Simulation summary

1T-Se2Sn, -1.5% [1-100] uniaxial strain
functional: revPBE+D3(BJ)
remark: doubtful: the gap is so narrow that the bands may be crossed or inverted
theoretical band gap: 0.1 eV
experiment: Se2Sn (P-3m1): band gap 1.0 eV (n-type)

PdGe (F-43m)
functional: PBE
volume: 22 Å³ per atom
experiment: PdGe (Pnma): volume 15.75 Å³/atom (diffraction)

Cl2MgNa4Te2 (I4/mmm, no. 139), -0.75% [110] uniaxial strain
functional: SevenNet-l3i5 (machine-learned potential)
energy relative to the unstrained cell: 0.133 meV/atom
uniaxial stress, positive in tension: -0.219 GPa

In2GaAlP4 (P-4m2)
functional: SevenNet-l3i5 (machine-learned potential)
volume: 24 Å³ per atom